Calculated properties

Crystal  Space group  Method  Remark  ΔEf [eV per atom]  measured
Mn3GaP (manganese gallium phosphide)  Pm-3m, No. 221  r2SCAN  not the ground state; doubtful: it includes the strain energy of another functional's geometry  0.00  -
WVN2 (tungsten vanadium nitride)  Pmma, No. 51  PBE  -  -0.65  -
MnFeNi6  Cmmm  r²SCAN+rVV10  doubtful: it includes the strain energy of another functional's geometry  -0.19  -
fluorite-type SiO2  Fm-3m  r2SCAN  doubtful: it includes the strain energy of another functional's geometry  -1.61  SiO2 (α-quartz, P3121): formation enthalpy -910.4 kJ/mol (single crystal, 298 K)
Tm3Mn9Sn3Si2  P-62m  PBE  -  -0.13  -
ScTi6V intermetallic  P-6m2, No. 187  r²SCAN+rVV10  doubtful: it includes the strain energy of another functional's geometry  0.11  -
MgCu2-type ScAl2  -  vdW-DF-cx  -  -0.50  formation enthalpy -0.4892 eV/atom (reaction calorimetry)
Au2S3  Fdd2  PBE  doubtful  0.07  -
Ba3Y2O6  I4/mmm  LDA  doubtful: it includes the strain energy of another functional's geometry  -3.32  -
monoclinic ZrO2  -  PBEsol  -  -3.56  formation enthalpy -261.5 kcal/mol (monoclinic, 298 K)
Mn6RuPtC2 (manganese ruthenium platinum carbide)  P4/mmm, No. 123  PBEsol  doubtful  -0.06  -
tetragonal WO3  P4/ncc, No. 130  r2SCAN  -  -2.31  WO3 (yellow, P21/c): formation enthalpy -840 kJ/mol (298 K)
MgSn3  P63/mmc  PET-OMAD-S (machine-learned potential)  -  -0.07  -
Nb3Pb  Pm-3m  PET-OMAD-S (machine-learned potential)  -  0.15  Nb3Pb (Pm-3n): formation enthalpy -41.6 kJ/mol (high-temperature direct synthesis calorimetry)
Ga4Al2N3Sb3  Cm, No. 8  PBEsol  -  -0.20  -
ordered Sn0.25Ge0.75Se0.625Te0.375  Pm, No. 6  LDA  doubtful: it includes the strain energy of another functional's geometry  -0.14  -
Sn2CGe  R3m, No. 160  PBE  doubtful: it includes the strain energy of another functional's geometry  0.66  -
SrMgTi2O6 (strontium magnesium titanium oxide)  I4mm, No. 107  SevenNet-0 (machine-learned potential)  -  -2.98  -
CsBaSb4 (cesium barium antimonide)  Pm, No. 6  PBE  -  -0.51  -
perovskite CsCdF3  -  r2SCAN  -  -2.72  -
BaSrNI  R3m, No. 160  SevenNet-l3i5 (machine-learned potential)  -  -1.12  -
Na2YMnF7 (sodium yttrium manganese fluoride)  Imma, No. 74  PBE+U  -  -3.50  -
SnReS2Se2  P3m1, No. 156  PBE  doubtful: it includes the strain energy of another functional's geometry  -0.12  -
MgSn5O6  Pm  TPSS  doubtful: it includes the strain energy of another functional's geometry  -1.47  -
BaGa2Si2O8  P-3, No. 147  MS2  doubtful: it includes the strain energy of another functional's geometry  -2.46  -
ZrWO5 (zirconium tungsten oxide)  Amm2, No. 38  PBE  -  -2.58  -
WHfO4 (tungsten hafnium oxide)  Cmmm, No. 65  PBE  -  -2.51  -
ordered Si0.5Ge0.5  Cm, No. 8  PET-OMAD-S (machine-learned potential)  -  0.01  -
Na2Bi2S3Se  Imm2  PET-OMat-S (machine-learned potential)  -  -0.70  -
SrGeCO  P3m1, No. 156  MACE-MPA-0 (machine-learned potential)  -  -0.73  -
ordered In0.75Ga0.25P0.25Sb0.75  Amm2, No. 38  PBEsol  -  -0.10  -
Cd5Ga3 intermetallic  R-3m, No. 166  rSCAN  doubtful: it includes the strain energy of another functional's geometry  0.10  -